Simulation summary

1. LiZn₂AlSe₄ in I4̄2m: r²SCAN (remark: without LO-TO splitting) highest-frequency Γ mode without LO–TO splitting 370 cm-1
2. WRu₄Al₃ in I4/mmm: MACE-MPA-0 (machine-learned potential) isotropic shear modulus μ (Hill approximation) 135.8 GPa, Hill Young's modulus E_H 348.2 GPa, elastic constant C11 467.9 GPa, elastic constant C12 179.3 GPa, elastic constant C13 166.9 GPa, elastic constant C33 435.6 GPa
3. wurtzite MgSe in P6₃mc, +2.25% uniaxial strain parallel to [11̄00]: ωB97X volume per atom 26.7 Å³/atom
4. Ta4Mo in C2/m: GGA-PBEsol lowest q = 0 optical phonon frequency ν_opt (minus sign if imaginary) 88.18 cm-1, λ_ep 0.687, electron mean free path at 300 K 4.590 nm
5. Ga₄C₃ in R3̄m: HSE lowest q = 0 optical phonon frequency ν_opt (minus sign if imaginary) 101.5 cm-1
6. Ga2AlN2As in Imm2: r²SCAN heat of formation -0.55 eV/atom
7. Rb₂CdF₂I₂ in I4/mmm, -1.5% (001) biaxial strain, out-of-plane dimension fixed: SevenNet-0+D3(BJ) (machine-learned potential) E_strain 2.658 meV/atom, average in-plane normal stress (+ tensile, − compressive) -1.036 GPa
8. MgMnSi in P4/nmm: rSCAN (remark: not the ground state; doubtful: it includes the strain energy of another functional's geometry) heat of formation -0.25 eV/atom
9. FeNiPd₇ in Fmm2: GGA-PBEsol bulk modulus K 203 GPa
10. Bi₂S₃ in R3̄c, -0.8% uniaxial strain parallel to [0001]: rSCAN volume per atom 27.7 Å³/atom; vs experiment: unstrained Bi2S3 (Pnma): volume = 25.36 Å³/atom (diffraction)
11. NaLiSrSiO₄ in I4̄: G0W0+BSE binding energy of the lowest Q = 0 exciton 0.764 eV, lowest bright exciton energy 6.660 eV, RI at 589 nm (incl. excitons) 1.747
12. LiMgHgAs in F4̄3m: GGA-PBEsol (remark: doubtful: the gap is so narrow that the bands may be crossed or inverted) theoretical band-gap energy 0.02 eV